Simulation summary

crystal, symmetry, case, theory, remark, ω_max(Γ) [cm⁻¹], lab value
TlInS2, I4/mcm, on the lattice of TlInSe2, optB88-vdW, without LO-TO splitting, 302, -
AlN2Sc, R-3m, +1% strain applied along the [11-20] axis, PET-OMat-S (machine-learned potential), without LO-TO splitting, 663, -
CuO2Sn, P4mm, -, PBE+D3(BJ), without LO-TO splitting, 529, -
O8Ti3W, C222, -, SevenNet-l3i5 (machine-learned potential), without LO-TO splitting, 688, -
AlSe4Ta4Te4, F-43m, -, MACE-MPA-0 (machine-learned potential), without LO-TO splitting, 292, -
Pd3Cd3Al2, Pmm2, -, PET-OMat-S (machine-learned potential), without LO-TO splitting, 278, -
InGaN2, R3m, -, GFN1-xTB (tight binding), without LO-TO splitting, 465, -
Sc2PCl3, P4/mmm, -, MACE-MPA-0 (machine-learned potential), without LO-TO splitting, 251, -
AuCuMg6, P4/mmm, -, EAM (force field), without LO-TO splitting, 309, -
InAlN2, P3m1, -0.8% biaxial strain in the (0001) plane, CHGNet 0.3.0+D3(BJ) (machine-learned potential), without LO-TO splitting, 657, -
C, -, sheet, DFT-PBEsol, without LO-TO splitting, 1588, -
Sn2CdZnO4, P4/mmm, -, DFT (LDA), without LO-TO splitting, 290, -
CdHgSe2, P3m1, -2.4% strain applied along the [1-100] axis, Stillinger-Weber (force field), without LO-TO splitting, 252, -
AlGaInO6Sc, R3, -, SevenNet-0+D3(BJ) (machine-learned potential), without LO-TO splitting, 656, -
anatase O2Ti, -, -, r²SCAN+D3(BJ), without LO-TO splitting, 637, "highest zone-centre phonon = 639 cm⁻¹ (anatase, powder, Raman)"
AlSnTi4W2, R-3m, -, SevenNet-l3i5 (machine-learned potential), without LO-TO splitting, 333, -
HfSSe, P3m1, under biaxial strain of +2% in the (0001) plane, optB88-vdW, without LO-TO splitting, 280, -
Zn2SSe, P3m1, +1% biaxial strain in the (0001) plane, DFT-PBE, without LO-TO splitting, 285, -
Ag2Na, Fd-3m, -, DFT-PBEsol, without LO-TO splitting, 221, -
B20 CoSi, P213, +1% biaxial strain in the (001) plane, GFN1-xTB (tight binding), without LO-TO splitting, 405, "unstrained CoSi (B20 cubic, P213): highest zone-centre phonon = 423.4 cm⁻¹ (single crystal, 40 K, inelastic neutron scattering)"
HfPtS2Se2, Pm, +3% shear deformation between [010] and [100], PBE+D3(BJ), without LO-TO splitting, 328, -
rhombohedral CuO2Sc, -, +1.5% shear deformation between [11-20] and [1-100], DFT-PBEsol, without LO-TO splitting, 693, -
GeO3Sn, Pm-3m, -, PET-OMat-S (machine-learned potential), without LO-TO splitting, 714, -
CrO6Re, P4mm, -, PET-OMAD-S (machine-learned potential), without LO-TO splitting, 929, -
Hg5Se2Te3, R3m, under biaxial strain of +1% in the (001) plane, SevenNet-l3i5 (machine-learned potential), without LO-TO splitting, 149, -
B1 SSr, -, "under uniaxial strain of +3% in the [001] direction, other dimensions fixed", PBEsol+D3(BJ), without LO-TO splitting, 203, unstrained SSr (Fm-3m): zone-centre TO phonon = 185 cm⁻¹
CdIrLi2, F-43m, -, PET-OMAD-S (machine-learned potential), without LO-TO splitting, 373, -
BaHfZn2, P4/mmm, -, DFT-r2SCAN, without LO-TO splitting, 155, -
GeSi, P3m1, under biaxial strain of +1.6% in the (0001) plane, GFN1-xTB (tight binding), without LO-TO splitting, 408, "Si0.5Ge0.5 (diamond-type random alloy, Fd-3m): highest zone-centre phonon = 490 cm⁻¹ (film, 300 K, Raman scattering)"
WSeTe, -, sheet, rev-vdW-DF2, without LO-TO splitting, 274, -
2H-Se2W, -, "-2.25% biaxial strain parallel to (0001), zero out-of-plane strain", rev-vdW-DF2, without LO-TO splitting, 307, unstrained Se2W (P63/mmc): highest zone-centre phonon = 310 cm⁻¹ (resonant Raman scattering)
In4SSe2Te, P3m1, -, DFT (LDA), without LO-TO splitting, 252, -